strontium diiodide in #62 | hybrid DFT (HSE06) | calculated band gap 4.38 eV
PdPtCuZn in F-43m | DFT (r2SCAN) | shear elastic modulus 64 GPa | E-modulus 171 GPa
KZnSb5O12 in #166 | DFT (r2SCAN) | volume 15.6 Å³/atom
Rb13Fe4O17 in #2 | hybrid DFT (HSE06) | Heyd–Scuseria–Ernzerhof (HSE06) energy gap Eg 1.89 eV
LaOsBH in #129 | DFT (r2SCAN) | shear elastic modulus 47 GPa | E-modulus 121 GPa
beta-copper monobromide | r2SCAN+rVV10 | D_calc 5.37 g/cm3 | cohesive energy 3.11 eV atom⁻¹ [experimental value: CuBr (F-43m): cohesive energy 2.9 eV per atom; CuBr (γ, F-43m): density 5.26 g/cm³ (X-ray density)]
barium cuprate in #63 | DFT (r2SCAN) | maximum local magnetic moment 0.47 μB | magnetisation μ0M 0.00 T | E(lowest non-FM order) − E(FM) -71.7 meV per magnetic atom
Co5Mo7N12 in #148 | DFT (r2SCAN) | D_calc 8.14 g/cm3 | cohesive energy 5.39 eV atom⁻¹ | Fermi-level density of states 0.084 per eV per atom
CrVTeBr3 in #46 | r2SCAN+U+rVV10 | D_calc 4.95 g/cm3 | decomposition energy (negative if stable) 55 meV/atom
MgNiRe2O6 in #146 | r2SCAN+U | D_calc 8.61 g/cm3
CsCrSbAs in #139 | r2SCAN+rVV10 | D_calc 4.98 g/cm3 | decomposition energy (negative if stable) 111 meV/atom | cohesive energy 3.00 eV atom⁻¹ | Fermi-level density of states 0.43 per eV per atom
PbSbO2I in #63 | DFT (r2SCAN) | clamped-ion permittivity ε∞ computed with the r2SCAN functional 6.50
Li3Mn(CN2)N in #129 | r2SCAN+rVV10 | magnetic moment per atom 0.25 μB/atom
C5H10N2S2 in #15 | r2SCAN+D4 | D_calc 1.59 g/cm3 | decomposition energy (negative if stable) 207 meV/atom
BaPbBr4 in #15 | r2SCAN+rVV10 | volume 36.5 Å³/atom
rhenium(IV) oxide in #60, spin-restricted | DFT (r2SCAN) | volume 10.4 Å³/atom [experimental value: ReO2 (Pbcn): volume 10.41 Å³/atom (diffraction)]